Calculated properties

InGaN2 (P-3m1) | DFT-HSE06 | calculated smallest direct gap 1.674 eV | optical transition energy (median) 6.849 eV; vs measured: In0.5Ga0.5N (alloy, wurtzite, P63mc): band gap 1.75 eV (film, 295 K, optical absorption)
C2N2Te2 (P2_12_12_1, #19), 4 GPa | r2SCAN+D3(BJ) | calculated smallest direct gap 2.145 eV
SbNSe (P2_1/c, #14), biaxially strained by +1% in the (001) plane | rev-vdW-DF2 | average volume per atom 31.4 Å³ per atom
TiFeNiZn (F-43m, #216) | WC | average volume per atom 11.9 Å³ per atom
A15 V3Pd (Pm-3n) | r2SCAN+rVV10 | average volume per atom 13.6 Å³ per atom; vs measured: volume 13.96 Å³/atom (diffraction)
NbMoSi (Pnma), at 5 GPa | DFT-r2SCAN | maximum distance from Mo to its first-shell neighbors 3.006 angstrom | relative volume change -2.105 %
K3Ag2AuAs2 (P2/c, #13) | DFT-PBEsol | hole effective mass m_h* harmonically averaged over directions 0.404 m_e | energy relative to the ordered C2/m structure -0.008 meV atom⁻¹
InPbSb (P6_3mc, #186), biaxially strained by -1.5% in the (0001) plane | PET-OMAD-S (machine-learned potential) | average volume per atom 30.2 Å³ per atom